Computed values

LAK predicts that a sheet of BiAs5Se2Te7 (on the lattice of BiSb5Se2Te7) (remark: doubtful) has a valence band maximum below the vacuum level of 5.39 eV. GGA-PBE predicts that Al2ScN3 (space group #186) has an average electron effective mass of 0.90 m₀. vdW-DF-C09 gives NiTi2 (space group Fm-3m) (remark: without LO-TO splitting) an ω_max(Γ) of 261 cm-1. GGA-PBEsol predicts that a sheet of ReMoS2Se2 (-1.6% biaxial strain in its plane) (remark: doubtful) has a work function Φ of 4.38 eV. GGA-PBE predicts that MnTe (space group P63/mmc) (+6.75% shear strain between [11-20] and [0001]) has an average Fermi velocity of 3.445 10⁵ m/s and a highest spin moment of any atom of 4.210 μB. Experiment gives unstrained MnTe (hexagonal NiAs type, P63/mmc) an ordered moment of 4.8 μB (for Mn, neutron diffraction). GGA-PBE gives VTiGeSi3 (space group #5) (+1.6% uniaxial strain along [001], other dimensions held) an avg. NN distance r_NN of 2.551 Å, a shortest Ti–neighbor distance in the first coordination shell of 2.562 Å and a d_max from Ti to its first coordination shell of 2.812 Å. LDA predicts that GeMgSeTe (space group P4/mmm) has a calculated E_g of 0.00 eV. GFN1-xTB (tight binding) gives Ge2Si2C (space group #160) (-2% biaxial strain in the (0001) plane) a density of states N(E) averaged over approximately E_F ± 0.2 eV of 0.197 states/eV per atom, an E(ε) − E(0) of 8.147 meV per atom and a direction-averaged in-plane stress σ_ip (positive for tension) of -3.428 GPa. r²SCAN gives ordered AlSb0.25As0.75 (space group #215) a directionally averaged hole effective mass (harmonic mean) of 0.239 m₀, a Hill-averaged shear modulus G_H of 41.06 GPa, a Young's modulus (Voigt–Reuss–Hill average) of 102.9 GPa, an elastic constant C11 of 107.3 GPa and an elastic constant C12 of 50.63 GPa. GGA-PBEsol predicts that ordered W0.25Mo0.75Si2 (space group #12) (+0.8% biaxial strain in the (001) plane) has a density of states N(E) averaged over approximately E_F ± 0.4 eV of 0.129 states/eV per atom, an E(ε) − E(0) of 2.674 meV per atom and a direction-averaged in-plane stress σ_ip (positive for tension) of 4.076 GPa. GGA-PBEsol gives SnGe2TiO8 (space group #35) an average electron effective mass of 0.95 m₀. r²SCAN predicts that BiMgRb (space group #129) has a formation energy of -0.62 eV/atom.